With GGA-PBEsol, we obtain for HfSiC2 (P3m1) (-1.6% uniaxial strain along [1-100]) a Hill-averaged shear modulus GH of 59.15 GPa, a VRH Young's modulus of 159.5 GPa, a strain energy Es of 2.299 meV per atom, a uniaxial stress (+ tensile, − compressive) of -3.354 GPa and an isotropic Poisson ratio (VRH) of 0.348.
Calculations on TiNb2N3 (P-6m2) with r²SCAN yield a D(E) averaged from about 0.2 eV below to about 0.2 eV above EF of 0.381 states/eV per atom, a Hill-averaged shear modulus GH of 197.2 GPa, a VRH Young's modulus of 488.0 GPa, a C11 of 577.2 GPa, a C12 of 184.9 GPa and a C13 of 118.9 GPa.
Experimentally, SrS (Fm-3m) has a band gap of 4.1 eV. Calculations on NaCl-type strontium sulfide with GW (G0W0 from LDA) yield a theoretical band gap of 4.11 eV.
With DFT-LDA, we obtain for HfZrNi2Sn2 (P-4m2) a mixing energy relative to HfNiSn and ZrNiSn in the F-43m structure of -0.048 meV per atom.
With MACE-MPA-0 (machine-learned potential), we obtain for AlNbCO (P3m1) a bulk modulus of 158 GPa.
Calculations on Rb4Br3F (Pm-3m) with GGA-PBEsol yield a ΔHf of -1.98 eV per atom.
With PET-OMAD-S (machine-learned potential), we obtain for ScAg2 (I4/mmm) (remark: without LO-TO splitting) an ω_max(Γ) of 223 1/cm.
With DFT-LDA, we obtain for NaCl-type sodium iodide a me* of 0.25 mₑ.
Experimentally, Si (Fd-3m) has a volume of 20.02 Å³/atom (298 K, diffraction). Calculations on hexagonal diamond silicon (P6_3/mmc) with RPBE yield an average volume per atom of 20.7 A^3/atom.
With DFT-LDA, we obtain for BaHgO2 (R-3m) a theoretical band gap of 2.40 eV.
Measurements on unstrained Sb (R-3m) find a volume of 30.21 Å³/atom (299 K, diffraction). Calculations on A7 antimony (-2.25% biaxial strain in the (10-10) plane) with PET-MAD-S 1.6 (machine-learned potential) yield an average volume per atom of 30.8 A^3/atom.
Calculations on ScInAl2N4 (P4mm) with GGA-PBEsol (remark: doubtful) yield a ⟨ε∞⟩ of 8.458 and a direction-averaged n(0) of 2.908.
Experiment gives TiAg (P4/nmm) a formation enthalpy of -3.199 kJ/mol, or -0.01658 eV/atom (powder, direct synthesis calorimetry). With GGA-PBEsol, we obtain for TiAg (P-3m1) a ΔHf of 0.03 eV per atom.
Calculations on TiSiC2 (P-4m2) with rSCAN yield a reciprocal of the direction-averaged inverse hole effective mass of 1.229 mₑ.
With DFT-LDA, we obtain for HfScB4 (Pmmm) (remark: doubtful: it includes the strain energy of another functional's geometry) a mixing energy relative to HfB2 and ScB2 in the P6/mmm structure of -19.17 meV per atom.
Calculations on Al2AsSb (P-4m2) (at 1 GPa) with r²SCAN yield a me* of 0.20 mₑ.